First-principles data

iron (No. 225) by SevenNet-l3i5 (machine-learned potential) -> bulk modulus 123 GPa [experiment: Fe (α, bcc, Im-3m): bulk modulus 173 GPa (single crystal, 298 K, derived from measured single-crystal elastic constants)]
InBiS2 (P3m1) by rev-vdW-DF2 -> volume 36.8 Å³ per atom
Fe4PtNi5 (No. 10) by EAM (force field) (remark: without LO-TO splitting) -> highest zone-center phonon frequency 302 cm⁻¹
Nb2W2SSe7 (P3m1) by rev-vdW-DF2 -> density of states within about 0.4 eV of the Fermi level 0.390 states/eV per atom
Ga3AlPAs3 (Cm), +2.4% biaxial strain in the (010) plane, other dimensions held by GLLB-SC -> hole mass (harmonic mean over directions) 0.167 m_e
wurtzite indium phosphide (No. 186), ε_[0001] = +2%, uniaxial by r2SCAN+D4 -> volume 25.8 Å³ per atom [experiment: unstrained InP (F-43m): volume 25.27 Å³/atom (diffraction)]
HfNbO4 (P-4m2) by DFT (PBE) -> density of states within about 0.2 eV of the Fermi level 0.660 states/eV per atom
MgAl2SiO6 (No. 187) by DFT (PBE) (remark: without LO-TO splitting) -> highest zone-center phonon frequency 942 cm⁻¹
Pd3Cu (No. 65) by DFT (PBE) -> density of states within about 0.2 eV of the Fermi level 1.158 states/eV per atom, mean Fermi velocity 3.183 10⁵ m/s
Sr3Hf2SnO9 (No. 123) by DFT (PBE) -> mean electron effective mass 0.42 electron masses
P2O3 (Fd-3m) by DFT-LDA (remark: doubtful: it includes the strain energy of another functional's geometry) -> formation energy -1.73 eV per atom [experiment: P4O6 (P21/m): formation enthalpy -1640.1 kJ/mol, or -1.6998 eV/atom (derived using P4O10 formation enthalpy of -2983.1 kJ/mol)]
Na4FeO3 (Cc), -1% uniaxial strain along [001] by DFT (PBEsol) -> net magnetic moment 0.50 μB per atom
Cs2CdSnBr5Cl (No. 38), P = 2 GPa by HSE06@PBE -> calculated band gap 0.83 eV
CeMg (No. 221), ε_[001] = +0.8%, uniaxial by PW91 -> volume 27.8 Å³ per atom [experiment: unstrained CeMg (Pm-3m): volume 29.61 Å³/atom (diffraction)]
rock-salt silver chloride, ε_[001] = +1.5%, uniaxial by r2SCAN+D4 -> volume 21.1 Å³ per atom [experiment: unstrained AgCl (Fm-3m): volume 21.33 Å³/atom (diffraction)]
VHfTaS6 (No. 156), ε_[1-100] = -1%, uniaxial by PBE+D3(BJ) -> lattice constant c 16.97 Å, density 5.956 g/cm³, mean distance to the nearest neighbour 2.446 Å, shortest distance from V to its first shell of neighbours 2.375 Å, longest distance from V to its first shell of neighbours 2.389 Å, mean transverse strain 0.180 %
MoReTe4, 2D sheet, +0.8% uniaxial strain along the shortest lattice vector by DFT-LDA -> work function 4.66 eV
V2WMoS8 (No. 187) by PBE+D3(BJ) -> lattice constant a 3.146 Å, lattice constant c 23.67 Å, density 5.223 g/cm³, mean distance to the nearest neighbour 2.371 Å, shortest distance from S to its first shell of neighbours 2.342 Å, longest distance from S to its first shell of neighbours 2.404 Å
cubic potassium bismuthide (No. 225) by DFT (PBE) -> volume 40.8 Å³ per atom [experiment: K3Bi (P63/mmc): volume 45.17 Å³/atom (diffraction)]
aluminum nitride (No. 194), P = 1.5 GPa by HSE06@PBE -> calculated band gap 3.01 eV [experiment: AlN (wurtzite, P63mc) at ambient pressure: band gap 6.2 eV (300 K, direct)]
FePdNi2 (No. 160), ε_[0001] = -3%, uniaxial by r2SCAN meta-GGA -> volume 12.1 Å³ per atom
TiZr3O8 (Pmm2) by SevenNet-l3i5 (machine-learned potential) -> formation energy -3.18 eV per atom
Zn2SSe (No. 160) by DFT (PBE) -> volume 21.8 Å³ per atom
In3AlAs4 (No. 8), ε_[100] = -2%, uniaxial by DFT (PBE) -> volume 27.5 Å³ per atom
EuMg2Sb2 (P-3m1), at 6 GPa by r2SCAN meta-GGA (remark: doubtful) -> density of states within about 0.2 eV of the Fermi level 0.216 states/eV per atom, spin polarisation near the Fermi level 95.48 %
Tm4MnS7 (Cm) by DFT (PBE) -> lattice constant a 12.40 Å, lattice constant b 3.752 Å, lattice constant c 11.35 Å, β of the conventional cell 104.8 °
KSrCl3 (No. 127) by PBE+D3+SOC (remark: doubtful: it includes the strain energy of another functional's geometry) -> formation energy -2.58 eV per atom
CoNi3 (No. 65), +2% biaxial (001) strain at constant perpendicular cell length by MACE-MPA-0 (machine-learned potential) -> energy relative to the unstrained cell 13.09 meV/atom, mean in-plane stress, positive in tension 9.054 GPa
CdI2-type iron(II) bromide, ε_[11-20] = +1%, uniaxial by rev-vdW-DF2 -> lattice constant a 3.676 Å, lattice constant c 6.198 Å, density 4.906 g/cm³, mean distance to the nearest neighbour 2.598 Å, shortest distance from Br to its first shell of neighbours 2.598 Å, longest distance from Br to its first shell of neighbours 2.609 Å [experiment: unstrained FeBr2 (C6, P-3m1): density 4.636 g/cm³; unstrained FeBr2 (CdI2 type, P-3m1): a = 3.78 Å]
Ga2SeS (No. 156), P = 4.5 GPa by PBE+D3(BJ) -> mean electron effective mass 0.34 electron masses
Mg3CdTe4 (No. 215) by r2SCAN meta-GGA -> bulk modulus 38 GPa
Cu2AsCl (No. 187), P = 4 GPa by DFT-LDA -> volume 17.2 Å³ per atom